DFT results

Task: estimate the DFT (LDA) result for Na₂NCl (space group P6̄m2, No. 187).
Answer: average DOS within approximately ±0.2 eV of the Fermi level 0.283 states/eV per atom

Q: What does DFT-PBEsol give for SnMnIn₂Te₄ (space group I4̄2m, No. 121) ((001)-plane biaxial strain: +1.6%)?
A: The net spin moment is 0.0 μ_B/atom.

Q: What does DFT-r2SCAN give for Zr₂PbBaO₆ (space group Pmm2, No. 25) ((100)-plane biaxial strain: +3%) (remark: doubtful)?
A: The directionally averaged hole effective mass (harmonic mean) is 1.647 m_0.

Task: estimate the DFT-PBEsol result for Al₂GaScN₄ (space group Pm, No. 6) (uniaxial [010] strain of +2.25%) (remark: without LO-TO splitting).
Answer: highest optical phonon frequency at Γ 732 1/cm

Q: What does DFT-PBEsol give for monoclinic hafnium oxide ((100)-plane biaxial strain: +3%)?
A: The electron effective mass is 1.16 m_0.

Task: estimate the DFT-r2SCAN result for Ge₆SeTe₅ (space group Cm, No. 8) ((001)-plane biaxial strain: -2%).
Answer: electron effective mass 0.22 m_0

Task: estimate the DFT-PBE result for ilmenite-type ZnGeO3 (space group R-3) (-1% uniaxial strain along [1-100]) (remark: doubtful).
Answer: directionally averaged hole effective mass (harmonic mean) 2.041 m_0

Q: What does r2SCAN+D3(BJ) give for Mo₃WS₆Se₂ (space group Cm, No. 8) (under an applied pressure of 2 GPa)?
A: The mean atomic volume is 18 Å3/atom.

Q: What does GW (G₀W₀@PBE) give for β-GaS (space group P63/mmc) (-2.25% biaxial strain in the (0001) plane, other dimensions held)?
A: The calculated minimum direct energy gap is 3.290 eV.
In the lab, unstrained GaS (P63/mmc) shows a smallest direct gap of 2.8 eV (298 K, approximate one-photon absorption edge).

Task: estimate the PET-OMat-S (machine-learned potential) result for Sc₂BN₃ (space group C2/m, No. 12).
Answer: formation enthalpy -1.1 eV/atom

Task: estimate the PET-OMat-S (machine-learned potential) result for ScTaO4 (space group P-4m2).
Answer: mean atomic volume 11 Å3/atom

Q: What does MACE-MPA-0 (machine-learned potential) give for NiIn2 (space group P-3m1)?
A: The lowest Γ-point phonon frequency excluding acoustic modes (imaginary reported as negative) is 66.20 1/cm.

Q: What does HSE06@PBE give for GaInPAs (space group P3m1, No. 156)?
A: The calculated band gap is 0.8 eV.

Q: What does PET-OMat-S (machine-learned potential) give for FeRu (space group Pm3̄m, No. 221)?
A: The modulus of rigidity (Hill average) is 91.36 GPa, the VRH Young's modulus is 235.0 GPa, the single-crystal elastic constant C11 is 243.8 GPa, the single-crystal elastic constant C12 is 152.7 GPa, the single-crystal elastic constant C44 is 145.1 GPa and the ν_VRH is 0.286.

Task: estimate the DFT-r2SCAN result for Ga₂PSb (space group R3m, No. 160) (under an applied pressure of 8 GPa).
Answer: mean atomic volume 22 Å3/atom

Task: estimate the DFT-PBE result for NiFeMn (space group Cm, No. 8) (uniaxial [010] strain of +1.5%).
Answer: a 4.314 angstrom, unit-cell edge length b 2.539 angstrom, c-axis lattice parameter 6.086 angstrom, ρ 8.444 g cm⁻³, mean NN distance 2.454 angstrom and d_min(Fe–first shell) 2.435 angstrom

Task: estimate the MACE-MPA-0+D3(BJ) (machine-learned potential) result for HgCd₃S₄ (space group P3m1, No. 156) (+2% strain along the [112̄0] axis, no transverse cell relaxation).
Answer: total energy per atom referenced to zero strain 2.252 meV atom⁻¹ and uniaxial normal stress (compression negative) 1.406 GPa

Task: estimate the DFT-PBE result for SnGe₃SeTe₃ (space group Cm, No. 8) ((001)-plane biaxial strain: +2%).
Answer: directionally averaged hole effective mass (harmonic mean) 0.264 m_0, total energy per atom referenced to zero strain 5.535 meV atom⁻¹ and average in-plane stress (σ_xx + σ_yy)/2 (tensile > 0) 1.521 GPa

Task: estimate the revPBE result for NiFe₅Mn₂ (space group Amm2, No. 38) (remark: doubtful: it includes the strain energy of another functional's geometry).
Answer: formation enthalpy 0.2 eV/atom

Task: estimate the DFT-r2SCAN result for MoNbTaP₃ (space group Amm2, No. 38).
Answer: a 6.530 angstrom, unit-cell edge length b 3.293 angstrom, c-axis lattice parameter 17.17 angstrom, ρ 8.325 g cm⁻³, mean NN distance 2.492 angstrom and d_min(Nb–first shell) 2.520 angstrom

Q: What does revTPSS give for calcium (space group P6₃/mmc, No. 194)?
A: The mean atomic volume is 42 Å3/atom.
In the lab, Ca (Fm-3m) shows a volume of 43.93 Å³/atom (298 K, diffraction).

Task: estimate the PW91 result for Co₃Ti₃Ge₂Si (space group P6̄2m, No. 189) (remark: doubtful: the average over energy may be far from the value at the Fermi level itself, and can even change the other way).
Answer: average DOS within approximately ±0.2 eV of the Fermi level 0.854 states/eV per atom

Q: What does MACE-MPA-0 (machine-learned potential) give for InPt₂LiF₈ (space group I422, No. 97)?
A: The lowest Γ-point phonon frequency excluding acoustic modes (imaginary reported as negative) is -144.8 1/cm.

Q: What does DFT-PBE give for VSnPtSe6 (space group P3m1) (remark: doubtful: it includes the strain energy of another functional's geometry)?
A: The formation enthalpy is -0.4 eV/atom.